Calculated properties

Formula; Symmetry; Functional; Result; expt.
HfN/HfO2/SiO2 interface model with HfO2 and SiO2 thicknesses of 1.8 and 0.5 nm, 1 Sr in its cap plane and 2 N in its oxygen plane; -; PBEsol interface line-up with HSE06 oxide band edges; WF_eff 4.35 eV; -
Hf2Ni; I4/mcm; r²SCAN; average volume per atom 17.7 Å3/atom; volume = 17.95 Å³/atom (diffraction)